First-principles data

Mo-Au compound MoAu [Cmme]
functional: PBEsol
calculated band gap: 0.00 eV

K3SbS2Se2 [Fmm2]
functional: PBEsol
formation energy: -0.87 eV per atom

NbVB8 [C2/m]
functional: r2SCAN
unit-cell parameter a: 5.816 Å
cell length b: 5.736 Å
lattice constant c: 5.810 Å
D_calc: 4.498 g/cm³
average distance from each atom to its closest neighbor: 1.882 Å
interaxial angle β in the conventional cell: 118.7 deg

In2SbGaAlAs5 [Cm], under uniaxial strain of +3% in the [001] direction
functional: PBEsol
remark: without LO-TO splitting
maximum zone-center phonon frequency (no LO-TO splitting): 340 1/cm

gold tin arsenide AuSnAs [R3m]
functional: PBEsol
lowest q = 0 optical phonon frequency ν_opt (minus sign if imaginary): 53.63 1/cm

D022 Ni3V, under uniaxial strain of +1.6% in the [001] direction
functional: MEAM (force field)
lowest q = 0 optical phonon frequency ν_opt (minus sign if imaginary): 73.30 1/cm

Al6P2AsSb3 [P3m1], +3% biaxial strain in the (11-20) plane
functional: HISS
calculated band gap: 1.03 eV

Sn4GeSeTe4 [R3m]
functional: HSE12
calculated band gap: 0.48 eV

sodium cerium sulfide NaCeS2 [R-3m], at the lattice parameters of NaCeSe2
functional: MACE-MPA-0 (machine-learned potential)
lowest q = 0 optical phonon frequency ν_opt (minus sign if imaginary): 79.34 1/cm

scandium nickel silicide ScNi2Si [P63/mmc]
functional: HSE06
average DOS within approximately ±0.2 eV of the Fermi level: 0.382 states/eV per atom

AuPO4 [I-4]
functional: HSE06+BSE
electron–hole binding energy of the lowest direct excitonic state: 1.707 eV
lowest bright exciton energy: 2.012 eV

zinc-blende GaN, (110)-plane biaxial strain: +2.4%, cell clamped out of plane
functional: HSE12s
calculated direct band gap: 2.758 eV
experimental value: unstrained GaN (zinc-blende, F-43m): band gap 3.27 eV (approximate value)

Hf2Zn2S5O [P1]
functional: PBEsol
compression modulus: 62 GPa

B2NP [R3m]
functional: GFN1-xTB (tight binding)
remark: without LO-TO splitting
maximum zone-center phonon frequency (no LO-TO splitting): 953 1/cm

WC-type NbN
functional: PBEsol
average DOS within approximately ±0.2 eV of the Fermi level: 0.124 states/eV per atom
Drude plasma energy ħω_p averaged over directions: 1.685 eV
ωp (basal plane): 1.783 eV
ρ0λ averaged over transport directions: 56.58 10⁻¹⁶ Ω m²
in-plane ρλ product: 50.81 10⁻¹⁶ Ω m²
ρλ product along [001]: 73.22 10⁻¹⁶ Ω m²
experimental value: NbN (Fm-3m): plasma energy 9.15 eV (film, Drude-Lorentz fit to a published dielectric function), plasma energy 10.6 eV (film, ellipsometry)

Rh2TiHfBa2As4 [C222]
functional: r2SCAN
remark: without LO-TO splitting
maximum zone-center phonon frequency (no LO-TO splitting): 292 1/cm

strontium tin arsenide Sr4SnAs [Cmcm]
functional: PET-OMAD-S (machine-learned potential)
formation energy: -0.70 eV per atom

SnSiO3 [R-3]
functional: LDA
remark: doubtful: it includes the strain energy of another functional's geometry
formation energy: -2.46 eV per atom

r-BN [R3m], +2% uniaxial strain along [11-20]
functional: HSE06
calculated direct band gap: 6.062 eV
experimental value: BN (hexagonal (layered), P63/mmc): smallest direct gap 6.42 eV (film, 300 K, photocurrent excitation spectroscopy)

cesium aluminum telluride CsAlTe2 [Ama2]
functional: r2SCAN
remark: doubtful
hole effective mass mh* harmonically averaged over directions: 1.491 m₀

Au-Al compound Au3Al [P-6m2]
functional: WC
average DOS within approximately ±0.2 eV of the Fermi level: 0.193 states/eV per atom
avg. Fermi velocity vF: 9.427 10⁵ m/s

AlInN2 [P-4m2], +2% uniaxial strain along [100]
functional: r2SCAN+D3(BJ)
lowest q = 0 optical phonon frequency ν_opt (minus sign if imaginary): 212.6 1/cm
mean electronic dielectric constant ε∞: 5.659
isotropically averaged refractive index n(λ → ∞): 2.379

Ni-Au-Zn compound NiAu2Zn3 [P4/mmm]
functional: PBEsol
atomic volume: 14.0 Å³ per atom

Zr-Rh-Al compound ZrRhAl2 [P4/mmm]
functional: HISS
average DOS within approximately ±0.2 eV of the Fermi level: 0.473 states/eV per atom
avg. Fermi velocity vF: 5.552 10⁵ m/s

V4Se3S5 [Cm]
functional: HISS
largest local magnetic moment (spin contribution): 1.633 μB

HfSe2Cl2 [P-1]
functional: r2SCAN+D3(BJ)
remark: doubtful
hole effective mass mh* harmonically averaged over directions: 2.364 m₀

Ga4Cd [C2/m]
functional: PBEsol
average DOS within approximately ±0.2 eV of the Fermi level: 0.347 states/eV per atom
Drude plasma energy ħω_p averaged over directions: 7.538 eV
ρ0λ averaged over transport directions: 10.38 10⁻¹⁶ Ω m²

Mn-Co-Ga compound Mn2CoGa [F-43m], +2.4% equibiaxial strain in (001)
functional: r2SCAN
net magnetic moment μ: 2.00 μB/atom
experimental value: unstrained Mn2CoGa (F-43m): saturation moment per atom 0.5125 μB (polycrystal, 5 K, SQUID VSM magnetisation)

CaMnCr4Se8 [F-43m], -1% uniaxial strain along [111]
functional: r2SCAN
lowest q = 0 optical phonon frequency ν_opt (minus sign if imaginary): 81.61 1/cm

MgGeN2 [R-3m], -1.5% equibiaxial strain in (10-10)
functional: r2SCAN
lattice constant c: 14.64 Å
D_calc: 5.651 g/cm³
average distance from each atom to its closest neighbor: 2.049 Å
minimum first-shell distance around Ge: 2.012 Å
longest Ge bond length in the first coordination shell: 2.054 Å
εzz (z normal to the (10-10) plane): 0.644 %
experimental value: unstrained MgGeN2 (Pna21): density 4.41 g/cm³ (X-ray density, X-ray powder diffraction)

BiIr4Sb3P4 [P1]
functional: PBEsol
remark: doubtful
hole effective mass mh* harmonically averaged over directions: 0.424 m₀

CaO [P63/mmc]
functional: r2SCAN
calculated band gap: 3.70 eV
experimental value: CaO (Fm-3m): band gap 7.0 eV